Crystal & Symmetry & System & Functional & Result & lab value \\
\hline
zinc blende cadmium selenide & F-43m & ε_biax = -1% in the (110) plane & HSE06 & volume 28.7 A^3/atom & unstrained CdSe (P63mc): volume 28.05 Å³/atom (diffraction) \\
Hg5SeTe4 & R3m & - & r²SCAN+rVV10 & formation energy per atom -0.16 eV/atom & - \\